Within PET-OMat-S (machine-learned potential), the Ag-Al compound Ag5Al6 [No. 71] (P = 3 GPa) (remark: doubtful: it relaxed to a cell whose proportions differ from the given one's by over 8%) is found to have a volume of 17.0 Å³/atom.
Within rev-vdW-DF2, Ni3GeTe2 [No. 194] is found to have a volume of 18.1 Å³/atom.
Ir5Au [P4/mmm] was studied in DFT-LDA, where its volume equals 14.3 Å³/atom.
In the lab, PbS (Fm-3m) shows a volume of 25.91 Å³/atom (150 K, diffraction). Within GGA-PBEsol, lead sulfide (PbS) [No. 38] is found to have a volume of 28.7 Å³/atom.
Within PET-OMat-S (machine-learned potential), Cu2GaBSe4 [No. 40] is found to have a volume of 20.0 Å³/atom.
Within r²SCAN, the Cu-Ag-Al compound Cu3AgAl3 [No. 1] (ordering with P1 symmetry, 50% of pairs unlike) is found to have a volume of 13.7 Å³/atom.
Within r²SCAN, hafnium zirconium tantalum nitride (Hf3Zr3Ta2N2) [No. 69] is found to have a volume of 17.8 Å³/atom.
ZrMoSi [Pnma] was studied in PET-OMat-S (machine-learned potential), where its volume equals 17.0 Å³/atom.
Ti6Al3C2N [No. 182] (under biaxial strain of -1.5% in the (0001) plane) was studied in r²SCAN, where its volume equals 13.3 Å³/atom.
Cu2HfSSe2 [C2/m] (-2.4% uniaxial strain along [010]) was studied in GGA-PBEsol, where its volume equals 19.3 Å³/atom.
PdCoNi2Ge2 [P-6m2] was studied in rVV10, where its volume equals 13.1 Å³/atom.
Within HSE, Fe14AlGa [Cmmm] (remark: doubtful) is found to have a volume of 12.7 Å³/atom.
Within r²SCAN, Mn2Pd5Co [P3m1] is found to have a volume of 14.6 Å³/atom.
Within vdW-DF-cx, the Ti-W compound TiW4 [No. 87] is found to have a volume of 15.6 Å³/atom.
the V-Cr-Mn compound V4CrMn3 [No. 123] was studied in GGA-PBEsol, where its volume equals 11.6 Å³/atom.
In2Ga3P4As [R3m] was studied in GGA-PBEsol, where its volume equals 22.7 Å³/atom.
BaSe2Mo2O11 [No. 36] (under biaxial strain of +2.25% in the (010) plane) was studied in GGA-PBEsol, where its volume equals 15.6 Å³/atom.
Within GGA-PBEsol, B2PSb [No. 26] is found to have a volume of 14.4 Å³/atom.
Within GGA-PBEsol, Pb3Ge2O7 [No. 167] is found to have a volume of 17.1 Å³/atom.
B2Al2NP3 [P3m1] (+0.5% uniaxial strain along [11-20]) was studied in PET-OMat-S (machine-learned potential), where its volume equals 13.6 Å³/atom.
iridium platinum silicide (IrPtSi2) [No. 26] was studied in r²SCAN, where its volume equals 14.6 Å³/atom.
Within r²SCAN, In4GaP4As [No. 160] is found to have a volume of 25.2 Å³/atom.
the Mn-Ru-Ga compound MnRu5Ga4 [No. 123] was studied in MACE-MPA-0 (machine-learned potential), where its volume equals 13.8 Å³/atom.
Within r²SCAN, scandium iron aluminum carbide (Sc2FeAlC) [No. 123] (P = 12 GPa) is found to have a volume of 13.9 Å³/atom.